Simulation summary

At the PBE+D3(BJ) level, 1T-HfSe₂ (-1.5% [112̄0] uniaxial strain) shows a mean atomic volume of 23.9 Å3/atom.
According to HSE06@PBE, BaCaYSbO₆ in No. 216 has a computed energy gap of 5.16 eV.
At the GGA-PBEsol level, PrNi₂Sb₂ in No. 139 (remark: not the ground state) shows an average DOS within approximately ±0.2 eV of the Fermi level of 3.191 states/eV per atom, a spin polarization near the Fermi level of 85.49 % and a max. atomic spin moment ms of 2.158 μ_B.
According to TASK, wurtzite AlP in No. 186 has a reciprocal of the direction-averaged inverse hole effective mass of 0.512 m0.
According to GGA-PBE, vacancy-ordered double perovskite K₂PtBr₆ in No. 225 has an effective mass of electrons of 0.51 m0.
At the GGA-PBE level, Ge7Si3 in R3m (remark: doubtful) shows an effective mass of electrons of 0.05 m0.
According to PBE+D3(BJ), Sb₄OSe₄Te in No. 8 (biaxially strained by -1% in the (100) plane) has a strain energy of 1.388 meV/atom and a ⟨σ∥⟩ (tension positive) of -0.838 GPa.
At the GGA-PBEsol level, GaAl₂As₃ in No. 156 (+0.8% [11̄00] uniaxial strain) shows an effective mass of electrons of 0.08 m0.
When unstrained TiPd (Pm-3m) is measured, the volume is 16.08 Å³/atom (diffraction). At the r²SCAN level, B19 TiPd in Pmma (+1.5% uniaxial strain along [010]) shows a mean atomic volume of 15.6 Å3/atom.
When GeO2 (P42/mnm) is measured, the volume is 9.22 Å³/atom (diffraction). At the r²SCAN level, alpha-PbO2-type GeO₂ in No. 60 shows a mean atomic volume of 9.1 Å3/atom.
According to LDA, Ruddlesden–Popper Sr₃Co₂O₅Cl₂ (+1.5% [110] uniaxial strain) has an average DOS within approximately ±0.4 eV of the Fermi level of 0.585 states/eV per atom and a spin polarization near the Fermi level of -65.82 %.
According to HSE, MgCdZnO₃ in No. 156 (biaxially strained by +1% in the (0001) plane) has a computed energy gap of 1.32 eV.
According to RPBE, B3 HfN has an average DOS within approximately ±0.2 eV of the Fermi level of 0.319 states/eV per atom and a mean magnitude of the group velocity on the Fermi surface of 7.446 10⁵ m/s.
According to PBE+U, Mg₂Cr₃O₈ in No. 186 has a max. atomic spin moment ms of 2.230 μ_B.
When ZrSi (Cmcm) is measured, the volume is 17.49 Å³/atom (diffraction). At the LDA level, ZrSi in No. 65 shows a mean atomic volume of 17.0 Å3/atom.
In experiments on SrTiO3 (Pm-3m), the volume is 11.91 Å³/atom (diffraction). According to LDA, SrTiO3 in Imma has a mean atomic volume of 11.5 Å3/atom.